The (100) surface of SrAg2Zn2 in P4/nmm (6.7 Å film) was studied in optB88-vdW, where its work function φ equals 3.67 eV.

Experiment gives undoped O4SiZn2 (willemite, R-3) a band gap of 5.4 eV. Nickel replacing silicon in O4SiZn2-V (1 of 4 replaced) was studied in r2SCAN+rVV10, where its calculated widest gap in the density of states around E_F equals 1.378 eV and its calculated energy gap between occupied and unoccupied states equals 0.000 eV.

Within r2SCAN+SOC, the (11-20) surface of In5P4As in R-3m (7.7 Å film) (remark: doubtful) is found to have a near-Fermi-level density of states (DOS, window half-width ≈ 0.2 eV) of 0.291 states/eV per atom.

Within r²SCAN, the (11-20) surface of SrMgAuAg in R3m (14.0 Å film) is found to have a surface energy of 0.78 J/m^2.

Within r²SCAN, the (1 1 1) surface plane of NNi8 in Fm-3m (16.4 Å slab) is found to have a surface energy of 2.11 J/m^2.

Within r2SCAN+SOC, the neutral tellurium vacancy (site 1 of 2) in ordered Sc3SiTe1.5Se0.5 in P-1 (pure-element reservoirs, 36-atom supercell) (remark: doubtful: it includes the strain energy of another functional's geometry) is found to have a defect formation energy of 3.73 eV.

Within HSE, the (1 0 0) surface plane of GeLi2PbSe4 in I-42m (6.8 Å slab) is found to have a mean nearest-neighbor separation of 2.490 angstrom, a separation of the film's two opposite outermost atomic planes of 6.436 angstrom and a shortest interatomic distance of 2.330 angstrom.

Within MGGAC, lithium replacing magnesium (site 1 of 2) in Cd3Mg2Te6Zn in Cm (doped with 16.7% lithium) is found to have a calculated energy gap between occupied and unoccupied states of 0.000 eV.

Within r²SCAN, ordered Ba0.5Sr0.25Ca0.25 in P4mm is found to have a formation energy from the elements of 0.02 eV atom⁻¹.

The (0 1 0) surface plane of Al5Cu2Ir2Ni in Amm2 (6.3 Å slab) was studied in HSE, where its calculated band gap equals 0.00 eV.

Within HSE, a neutral Pb interstitial in PbCd5S2Se4 in Cm (36-atom cell) is found to have a calculated widest gap in the density of states around E_F of 0.954 eV and a calculated energy gap between occupied and unoccupied states of 0.954 eV.

Within r2SCAN+rVV10, arsenic replacing sulfur (5-fold site) in CsPS3 in Immm (1 of 18 replaced) is found to have a calculated widest gap in the density of states around E_F of 0.750 eV and a calculated energy gap between occupied and unoccupied states of 0.750 eV.

Nitrogen replacing oxygen (site 3 of 4) in BaGa4O7 in C2/c (1 of 14 replaced) was studied in GGA-PBEsol, where its ΔE_sub equals 4.91 eV.

Within evGW0@r2SCAN, rhenium replacing manganese in Br2Cl4K2Mn in I4/mmm (1 of 4 replaced) is found to have a calculated energy gap between occupied and unoccupied states of 2.648 eV.

The neutral strontium vacancy in Ge2PdRhSr in I-4m2 (cell size N_atoms = 25) was studied in vdW-DF, where its near-Fermi-level density of states (DOS, window half-width ≈ 0.4 eV) equals 0.587 states/eV per atom.

ordered MgSi0.5Ge0.5O3 in Cm was studied in rigid-ion Morse (force field) (remark: doubtful: it relaxed to a cell whose proportions differ from the given one's by over 8%), where its Hill-averaged shear modulus G_H equals 62.84 GPa, its aggregate Young's modulus Y (VRH) equals 163.7 GPa, its maximum zone-centre vibrational frequency of the computational cell equals 934.9 cm-1, its Poisson's ratio (Voigt–Reuss–Hill average) equals 0.303, its longitudinal sound speed in the polycrystalline material equals 7.558 km/s and its transverse elastic wave velocity in the polycrystal equals 4.021 km/s.

Within GGA-PBEsol, a neutral H interstitial in Fr2NiF6 in Fm-3m (36-atom cell) is found to have a maximum displacement of a host atom from its unrelaxed position of 0.007 angstrom.

The (11-20) surface plane of ordered Sr0.5Ca0.5AuSn in P-3m1 (7.2 Å slab) was studied in DFT-LDA, where its work function φ equals 3.98 eV.

As measured, Ca2AuN (Cmcm) has a volume of 19.89 Å³/atom (diffraction). Within GGA-PBEsol, Ca2AuN in Cmcm is found to have a volume per atom of 19.1 A^3/atom.

Te substituting for As in Cs3Li3As2 in R-3m (1 in 8) was studied in HSE (remark: doubtful: it includes the strain energy of another functional's geometry), where its ΔE_sub equals -0.17 eV.

The (100) surface of BaAg2GaGe in P4/nmm (4.5 Å film) was studied in HSE (remark: doubtful), where its near-Fermi-level density of states (DOS, window half-width ≈ 0.2 eV) equals 0.294 states/eV per atom.

The (0 0 1) surface plane of Ga2Ni8Sb in C2/m (5.5 Å slab) was studied in HSE (remark: doubtful: it includes the strain energy of another functional's geometry), where its surface energy equals 1.96 J/m^2.

Within GGA-PBEsol, the neutral niobium vacancy in N6NbTi4Zr in P3m1 (pure-element reservoirs, 48-atom supercell) is found to have a defect formation energy of 1.71 eV.

Co3Ag2 in P3m1 was studied in HISS (remark: doubtful: the cell isn't fully relaxed), where its near-Fermi-level density of states (DOS, window half-width ≈ 0.4 eV) equals 0.231 states/eV per atom, its spin polarization P close to the Fermi level equals -3.14 % and its highest spin moment of any atom equals 2.340 μ_B.